First-principles data

Zr$_6$CI$_{12}$ in R$\bar{3}$, no. 148, Te on the I site (3-fold site), 1 in 24
functional: PBEsol
calculated widest DOS gap near the Fermi level E$_F$: 0.767 eV
calculated HOMO-LUMO gap: 0.000 eV

MnGeN2 in Pna21, Al substituting for Ge, 1 in 8
functional: HSE06
remark: doubtful: the k-mesh, or the interpolation on it, may be too coarse
calculated widest DOS gap near the Fermi level E$_F$: 2.542 eV
experiment: undoped MnGeN2 (Pna21): band gap 2.5 eV (powder, diffuse reflectance)

magnesium pyrovanadate in C2/c, no. 15
functional: DD-r²SCANH
calculated widest DOS gap near the Fermi level E$_F$: 6.231 eV
calculated HOMO-LUMO gap: 6.231 eV

InAl3P2As2 in Pm, neutral P interstitial, 32-atom cell
functional: HSE06
remark: doubtful: a missing or small moment may come from starting with too little spin, or none
calculated widest DOS gap near the Fermi level E$_F$: 0.623 eV
calculated HOMO-LUMO gap: 0.000 eV
net μ$_{spin}$ per cell: 0.000 μB
largest atomic spin magnetic moment: 0.000 μB

Ga$_4$Al$_4$N$_7$P in Cm, no. 8, neutral P self-interstitial, 32-atom cell
functional: HSE06
calculated widest DOS gap near the Fermi level E$_F$: 0.532 eV
calculated HOMO-LUMO gap: 0.000 eV

LiTl$_2$FeF$_6$ in Fm$\bar{3}$m, no. 225, neutral Fe vacancy defect, 40-atom cell
functional: DD-r²SCANH
calculated widest DOS gap near the Fermi level E$_F$: 2.633 eV
calculated HOMO-LUMO gap: 2.633 eV
net μ$_{spin}$ per cell: 14 μB
largest atomic spin magnetic moment: 4.331 μB

SrSnO3 in Imma, Ba substituting for Sr, 1 in 6
functional: optB88-vdW
calculated widest DOS gap near the Fermi level E$_F$: 1.575 eV
calculated HOMO-LUMO gap: 1.575 eV
experiment: undoped SrSnO3 (Pnma): band gap 3.93 eV

BeZnS$_2$ in I$\bar{4}$2d, no. 122
functional: HSE06
calculated widest DOS gap near the Fermi level E$_F$: 4.164 eV
calculated HOMO-LUMO gap: 4.164 eV

Ba$_2$UMnO$_6$ in Fm$\bar{3}$m, no. 225, neutral Mn vacancy defect, 40-atom cell
functional: PBEsol
calculated widest DOS gap near the Fermi level E$_F$: 1.290 eV
calculated HOMO-LUMO gap: 0.000 eV

Zr3GeO8 in I-42m
functional: mTASK
calculated widest DOS gap near the Fermi level E$_F$: 5.644 eV
calculated HOMO-LUMO gap: 5.644 eV

LaTaN$_2$O in Fmm2, no. 42
functional: HSE06
calculated widest DOS gap near the Fermi level E$_F$: 1.837 eV
calculated HOMO-LUMO gap: 1.837 eV
experiment: LaTaN2O (perovskite): optical gap 2.0 eV (powder, from absorption onset wavelength, diffuse reflectance)

LiZnCl$_3$ in Cmc2$_1$, no. 36
functional: r²SCAN+D3(BJ)
calculated widest DOS gap near the Fermi level E$_F$: 5.014 eV
calculated HOMO-LUMO gap: 5.014 eV

In$_2$GaP$_2$Sb in I$\bar{4}$m2, no. 119, Cd on the In site, 1 in 10
functional: HSE06
calculated widest DOS gap near the Fermi level E$_F$: 0.316 eV
calculated HOMO-LUMO gap: 0.000 eV

CdZn$_3$O$_4$ in I$\bar{4}$2m, no. 121
functional: PBEsol
calculated widest DOS gap near the Fermi level E$_F$: 0.217 eV
calculated HOMO-LUMO gap: 0.217 eV
experiment: CdZn3O4 (alloy, P63mc): band gap 2.46 eV (film, near-band-edge luminescence)

CdBi$_2$PbO$_6$ in R3, no. 146, F on the O site (site 1 of 2), 1 in 24
functional: HSE06
remark: doubtful: the cells may differ in a second way, such as a distortion that only some of them made, so their differences needn't come from the stated change
calculated widest DOS gap near the Fermi level E$_F$: 1.159 eV
calculated HOMO-LUMO gap: 1.159 eV

SrCa3O4 in Pm-3m
functional: HSE06
calculated widest DOS gap near the Fermi level E$_F$: 5.022 eV
calculated HOMO-LUMO gap: 5.022 eV